First-principles data

HSE06 hybrid DFT predicts that Mo4Si2CN (P-3m1) has a computed bandgap energy of 0.00 eV. DFT (PBEsol) gives TiHfAu (P4/nmm) an intrinsic resistivity at 300 K of 71.3 micro-ohm cm. mTASK gives HfNb3Se6 (R-3) a conduction-band effective mass of 0.94 m₀. r²SCAN+rVV10 gives KLiTe (Pnma) an E_f of -1.24 eV per atom. MGGAC predicts that Co2Ni3Ag (P4/mmm) has an average DOS within approximately ±0.2 eV of the Fermi level of 0.863 states/eV per atom, a spin polarization P close to the Fermi level of -68.43 % and a largest local spin magnetic moment μ_spin of 2.026 μB. DFT (PBEsol) gives CaRh2InSi (I4mm) (under 5 GPa pressure) a mean atomic volume of 17.9 Å³/atom. HISS gives ScHfZnCd (P4mm) (fixed ScHfZnIn cell) an average DOS within approximately ±0.2 eV of the Fermi level of 0.473 states/eV per atom and an average Fermi velocity of 4.864 10⁵ m/s. HSE06 hybrid DFT gives RuGe (Pnma) a computed bandgap energy of 0.00 eV. Experiment gives RuGe (B20 cubic, P213) a band gap of 0.15 eV (ceramic, electrical resistivity). DFT (PBEsol) gives ZnSe (P63mc) (on the lattice of ZnS) (remark: without LO-TO splitting) a highest optical phonon frequency at Γ of 294 cm^-1. When unstrained ZnSe (zinc blende, F-43m) is measured, the highest zone-centre phonon is 205 cm⁻¹ (powder, 300 K, Raman scattering). DFT (PBEsol) predicts that double perovskite Ba2YSbO6 has a lowest Γ-point phonon frequency excluding acoustic modes (imaginary reported as negative) of -62.63 cm^-1, an ε∞ (isotropic average) of 4.338, a zero-frequency electronic refractive index (directional average) of 2.083 and a linear birefringence (e-ray index minus o-ray index) of 0.000. DFT-LDA predicts that RbCaCl3 (Pm-3m) has a computed bandgap energy of 4.81 eV. PET-OMat-S (machine-learned potential) gives K3NbSe4 (I-43m) a mean atomic volume of 33.8 Å³/atom. DFT (PBEsol) predicts that Co3NiCu2Sn2 (Fmmm) has a compression modulus of 180 GPa. HSE06 hybrid DFT gives Zr2ReRh (P4/mmm) an average DOS within approximately ±0.2 eV of the Fermi level of 0.254 states/eV per atom, a Hill-averaged shear modulus GH of 82.23 GPa, an E_Hill of 216.0 GPa, an elastic modulus C11 of 339.1 GPa, an elastic modulus C12 of 139.5 GPa and an elastic modulus C13 of 110.1 GPa. SevenNet-l3i5 (machine-learned potential) gives CuCdHgAs2O8 (P1) an E_f of -0.98 eV per atom. r2SCAN meta-GGA gives TaAu (Pmma) a mass per unit volume of 18.19 g cm⁻³, a mean NN distance of 2.878 angstrom, a lattice parameter along the a axis of 4.675 angstrom, a length of lattice vector b of 2.885 angstrom, a unit cell dimension c of 5.115 angstrom and an average nearest-neighbor distance at the 12-coordinate Ta site of 2.902 angstrom. DFT (PBEsol) gives Sr2BaIn (P4mm) (remark: without LO-TO splitting) a highest optical phonon frequency at Γ of 102 cm^-1. r²SCAN+D3(BJ) predicts that Ba2P2O7 (C2/m) has a mean atomic volume of 16.5 Å³/atom. Experiment gives Ba2P2O7 (Pnma) a volume of 16.36 Å³/atom (296 K, diffraction). TM gives Ca4Ga6O13 (I-43m) a mean atomic volume of 16.0 Å³/atom. DFT (PBEsol) gives InAl3AsBi3 (Amm2) a lowest Γ-point phonon frequency excluding acoustic modes (imaginary reported as negative) of 30.67 cm^-1, a mean phonon thermal conductivity κph at a temperature of 300 K of 8.202 W/m-K and a lattice thermal conductivity (κxx + κyy + κzz)/3 at 300 K with one isotope per element of 8.204 W/m-K. LDA (VWN) gives SrMgCu2Ga2 (P-3m1) (fixed SrMgAu2Ga2 cell) an average DOS within approximately ±0.2 eV of the Fermi level of 0.395 states/eV per atom. r²SCAN+rVV10 predicts that CaZn3S2Se2 (R3m) has a mean atomic volume of 23.3 Å³/atom. DFT (PBEsol) predicts that Nb3RuN4 (P-3m1) has an E_f of -0.81 eV per atom. GW (G0W0@PBEsol) predicts that α-MoTe2 has a computed bandgap energy of 0.96 eV. Experimentally, MoTe2 (P63/mmc) has a band gap of 0.94 eV (room-temperature photoluminescence). AM05 predicts that TiTa2Ru (Immm) has an average DOS within approximately ±0.2 eV of the Fermi level of 0.590 states/eV per atom and an average Fermi velocity of 5.083 10⁵ m/s. DFT (PBEsol) predicts that NbNiCuAl (F-43m) has an elastic modulus C44 of 90.31 GPa, a Poisson's ratio νH in the Hill approximation of 0.363, a longitudinal sound velocity vl (polycrystalline) of 5.849 km s⁻¹, a transverse wave speed cT in a polycrystalline solid of 2.715 km s⁻¹ and a θD from elastic constants of 383.6 K. r2SCAN meta-GGA predicts that Al3Sn (Pm-3m) has an electron-phonon coupling parameter of 0.901 and an electronic mean free path at T = 300 K of 8.740 nm. PET-MAD-S 1.6 (machine-learned potential) predicts that hexagonal Mg3BN3 (-0.75% equibiaxial strain in (0001)) has a mean atomic volume of 12.2 Å³/atom. When unstrained Mg3BN3 (P63/mmc) is measured, the volume is 12.46 Å³/atom (diffraction). HSE06 hybrid DFT predicts that wurtzite-derived Mg2SbN3 (Cmc21) (-2.4% uniaxial strain along [001]) has a computed smallest valence-to-conduction band gap at the same k-point of 2.676 eV. r2SCAN meta-GGA gives Ta3Co2Rh3 (Cmmm) a mean atomic volume of 14.4 Å³/atom. DFT (PBEsol) predicts that Y2TeS (R3m) has a mass per unit volume of 5.848 g cm⁻³, a mean NN distance of 2.799 angstrom, a lattice parameter along the a axis of 3.963 angstrom, a unit cell dimension c of 21.14 angstrom and an average nearest-neighbor distance at the 6-coordinate Y site of 2.897 angstrom. OFR2 predicts that Mg3AlGaS6 (R3m) has a hole conductivity effective mass (directional harmonic mean) of 0.829 m₀.